Q: What does hybrid DFT (HSE06) give for ordered Zr₀.₅Ti₀.₅GeO₄ (Cm)?
A: The calculated largest eigenvalue gap in the neighborhood of the Fermi level is 4.589 eV and the calculated ε(lowest unoccupied) − ε(highest occupied) is 4.589 eV.

Task: estimate the hybrid DFT (HSE06) result for scandium aluminum oxide (Sc₃AlO₆) (C2/m).
Answer: calculated largest eigenvalue gap in the neighborhood of the Fermi level 4.942 eV and calculated ε(lowest unoccupied) − ε(highest occupied) 4.942 eV

Q: What does hybrid DFT (HSE06) give for Te on the Sb site (site 2 of 8) in ordered Ga₀.₆₂₅Al₀.₃₇₅Sb (Cm) (on 1 of 24 sublattice sites)?
A: The calculated largest eigenvalue gap in the neighborhood of the Fermi level is 0.721 eV and the calculated ε(lowest unoccupied) − ε(highest occupied) is 0.000 eV.

Task: estimate the DFT-PBEsol result for Pb on the Bi site in thallium copper bismuth chloride (TlCu₂BiCl₆) (R3̄) (on 1 of 4 sublattice sites).
Answer: calculated largest eigenvalue gap in the neighborhood of the Fermi level 1.913 eV and calculated ε(lowest unoccupied) − ε(highest occupied) 0.000 eV

Task: estimate the DFT (r2SCAN) result for Ir on the Hf site in cubic Hf₃N₄ (I4̄3d) (on 1 of 12 sublattice sites).
Answer: calculated largest eigenvalue gap in the neighborhood of the Fermi level 0.516 eV and calculated ε(lowest unoccupied) − ε(highest occupied) 0.038 eV
As measured, undoped Hf3N4 (I-43d) has a band gap of 1.8 eV (at an unstated temperature, by x-ray absorption and emission).

Task: estimate the hybrid DFT (HSE06) result for half-Heusler TiPtGe (F4̄3m).
Answer: calculated largest eigenvalue gap in the neighborhood of the Fermi level 1.632 eV and calculated ε(lowest unoccupied) − ε(highest occupied) 1.632 eV

Q: What does hybrid DFT (HSE06) give for a neutral Ni-on-Al antisite (6-fold site) in nickel aluminum oxide (NiAl₂O₄) (Imma) (28-atom simulation cell)?
A: The calculated largest eigenvalue gap in the neighborhood of the Fermi level is 3.776 eV, the calculated ε(lowest unoccupied) − ε(highest occupied) is 0.000 eV, the net spin magnetic moment per cell is 9 μ_B and the largest local spin magnetic moment μ_spin is 1.682 μ_B.
When undoped NiAl2O4 (spinel, Fd-3m) is measured, the optical gap is 3.34 eV (ceramic, 298 K, UV-Vis absorption).

Q: What does RS-DDH give for a neutral S vacancy in Cd5S4Se (I-4) (30-atom cell)?
A: The calculated largest eigenvalue gap in the neighborhood of the Fermi level is 2.683 eV and the calculated ε(lowest unoccupied) − ε(highest occupied) is 2.683 eV.

Task: estimate the r²SCAN+rVV10 result for a neutral Hf vacancy in MnHfF6 (Fm-3m) (32-atom cell).
Answer: calculated largest eigenvalue gap in the neighborhood of the Fermi level 2.421 eV and calculated ε(lowest unoccupied) − ε(highest occupied) 0.000 eV

Q: What does hybrid DFT (HSE06) give for Pt on the Ag site in AgBC₄N₄ (P4̄3m) (on 1 of 4 sublattice sites) (remark: doubtful)?
A: The calculated largest eigenvalue gap in the neighborhood of the Fermi level is 2.687 eV.

Q: What does DFT (r2SCAN) give for a neutral P vacancy (site 4 of 6) in Ga2AlP3 (Cm) (36-atom cell)?
A: The calculated largest eigenvalue gap in the neighborhood of the Fermi level is 0.872 eV and the calculated ε(lowest unoccupied) − ε(highest occupied) is 0.121 eV.

Q: What does HISS give for Sc4Al3N7 (Cm)?
A: The calculated largest eigenvalue gap in the neighborhood of the Fermi level is 2.245 eV and the calculated ε(lowest unoccupied) − ε(highest occupied) is 2.245 eV.

Q: What does TASK give for a neutral missing Br atom in KNaTeBr₆ (P312) (27-atom simulation cell)?
A: The calculated largest eigenvalue gap in the neighborhood of the Fermi level is 1.135 eV and the calculated ε(lowest unoccupied) − ε(highest occupied) is 1.114 eV.

Task: estimate the TM result for ordered Sc₀.₅In₀.₅N (Pmc2₁).
Answer: calculated largest eigenvalue gap in the neighborhood of the Fermi level 1.678 eV and calculated ε(lowest unoccupied) − ε(highest occupied) 1.678 eV

Q: What does HSE06+D3(BJ) give for a neutral missing Se atom (site 2 of 2) in Se₂S (P2₁) (48-atom simulation cell)?
A: The calculated largest eigenvalue gap in the neighborhood of the Fermi level is 1.368 eV and the calculated ε(lowest unoccupied) − ε(highest occupied) is 1.368 eV.

Q: What does r²SCANh give for Mg2HfO4 (Fd-3m)?
A: The calculated largest eigenvalue gap in the neighborhood of the Fermi level is 6.041 eV and the calculated ε(lowest unoccupied) − ε(highest occupied) is 6.041 eV.